Task: estimate the PET-OMat-S (machine-learned potential) result for ZrNb2TaSi8 [C222].
Answer: V/N 15.2 Å³/atom

Task: estimate the SevenNet-0 (machine-learned potential) result for Ni5AuZn6 [Pmmm] (+2% biaxial strain in the (100) plane) (remark: doubtful: it relaxed to a cell whose proportions differ from the given one's by over 8%).
Answer: V/N 12.8 Å³/atom

Q: What does SevenNet-l3i5 (machine-learned potential) give for marcasite-type RuAs2 (uniaxial [010] strain of -0.75%)?
A: The V/N is 17.2 Å³/atom.
As measured, unstrained RuAs2 (Pnnm) has a volume of 16.61 Å³/atom (diffraction).

Q: What does DFT (PBEsol) give for LaAg2 [P6/mmm]?
A: The V/N is 23.2 Å³/atom.

Q: What does DFT (PBE) give for LaYAl2O6 [I-42m]?
A: The V/N is 10.8 Å³/atom.

Task: estimate the MACE-MPA-0 (machine-learned potential) result for zinc-blende InSb [F-43m] (+2% uniaxial strain along [110]).
Answer: V/N 36.4 Å³/atom
In experiments on unstrained InSb (F-43m), the volume is 33.85 Å³/atom (diffraction).

Q: What does MS2 give for cubic perovskite PbSnO3 [Pm-3m]?
A: The V/N is 13.5 Å³/atom.
Measurements on PbSnO3 (Fd-3m) find a volume of 15.39 Å³/atom (diffraction).

Q: What does DFT-LDA give for cuprite-type Ag2O [Pn-3m] (pressure: 2 GPa)?
A: The V/N is 16.3 Å³/atom.
Measurements on Ag2O (Pn-3m) at ambient pressure find a volume of 17.50 Å³/atom (diffraction).

Task: estimate the MACE-MPA-0 (machine-learned potential) result for Ti2NbN3 [Immm].
Answer: V/N 10.0 Å³/atom

Q: What does DFT-LDA give for monoclinic Ni2Co3Si10 [C2/m] (uniaxial [100] strain of -1%)?
A: The V/N is 12.2 Å³/atom.

Task: estimate the PET-MAD-S 1.6+D3(BJ) (machine-learned potential) result for trigonal S [P3_221].
Answer: V/N 25.0 Å³/atom
Experiment gives S (Fddd) a volume of 25.76 Å³/atom (298 K, diffraction).

Q: What does DFT (PBE) give for hexagonal VTaN2 [P-6m2] (biaxially strained by +1.2% in the (10-10) plane)?
A: The V/N is 10.1 Å³/atom.

Q: What does DFT (PBEsol) give for monoclinic GaInN2 [Cm] (uniaxial [001] strain of +1%)?
A: The V/N is 13.4 Å³/atom.

Task: estimate the DFT (PBE) result for cubic SnAg3 [Pm-3m].
Answer: V/N 19.4 Å³/atom
Experiment gives SnAg3 (Pmmn) a volume of 18.49 Å³/atom (diffraction).

Q: What does vdW-DF give for Pt?
A: The V/N is 16.4 Å³/atom.
When Pt (Fm-3m) is measured, the volume is 15.09 Å³/atom (diffraction).

Q: What does SevenNet-l3i5 (machine-learned potential) give for L12 Ni3Mn [Pm-3m]?
A: The V/N is 11.3 Å³/atom.
When it is measured, the volume is 11.60 Å³/atom (diffraction).

Q: What does revPBE give for trigonal Al2GaScN4 [P3m1]?
A: The V/N is 12.2 Å³/atom.

Task: estimate the DFT-LDA result for orthorhombic Ga2InP3 [Imm2] (pressure: 2 GPa).
Answer: V/N 20.8 Å³/atom

Task: estimate the MACE-MPA-0 (machine-learned potential) result for TaIrO4 [P21/c] (at 10 GPa).
Answer: V/N 10.2 Å³/atom

Task: estimate the MACE-MPA-0+D3(BJ) (machine-learned potential) result for orthorhombic Sn2MgO5 [Cmcm] (uniaxial [010] strain of -1%).
Answer: V/N 13.1 Å³/atom

Q: What does PET-OMat-S (machine-learned potential) give for tetragonal TiCuPt2 [P4/mmm] (pressure: 16 GPa)?
A: The V/N is 13.6 Å³/atom.

Task: estimate the DFT (PBEsol) result for rhombohedral OsLiO3 [R-3c] (biaxially strained by +1.5% in the (0001) plane).
Answer: V/N 9.9 Å³/atom

Task: estimate the r2SCAN meta-GGA result for tetragonal Ru2TaBa3O9 [P4/mmm] (remark: not the ground state).
Answer: V/N 13.3 Å³/atom

Q: What does DFT (PBE) give for Pd3Cu3Ge2 [R-3m] (at 4 GPa)?
A: The V/N is 13.8 Å³/atom.

Q: What does r2SCAN meta-GGA give for monoclinic AlGa7As8 [Pm]?
A: The V/N is 22.8 Å³/atom.

Q: What does SevenNet-0 (machine-learned potential) give for rhombohedral Ga2InScO6 [R3] (uniaxial [1-100] strain of +1%)?
A: The V/N is 11.3 Å³/atom.

Q: What does PBE+D3(BJ) give for rocksalt SrSe [Fm-3m]?
A: The V/N is 30.2 Å³/atom.
Experimentally, it has a volume of 30.23 Å³/atom (diffraction).

Q: What does DFT (PBEsol) give for alpha-CsCl (pressure: 1 GPa)?
A: The V/N is 32.2 Å³/atom.
In the lab, CsCl (Pm-3m) at ambient pressure shows a volume of 34.84 Å³/atom (diffraction).

Q: What does PBE+D3(BJ) give for trigonal ReV3S6Se2 [P3m1]?
A: The V/N is 16.9 Å³/atom.

Task: estimate the revTPSS result for monoclinic Ni3Pt [P2/m].
Answer: V/N 11.9 Å³/atom

Q: What does PET-OMAD-S (machine-learned potential) give for orthorhombic InSbS4 [Cmmm] (pressure: 2 GPa)?
A: The V/N is 22.7 Å³/atom.

Task: estimate the DFT (PBEsol) result for tetragonal Pd2BaP2 [I4/mmm] (initial space group C2/m).
Answer: V/N 18.7 Å³/atom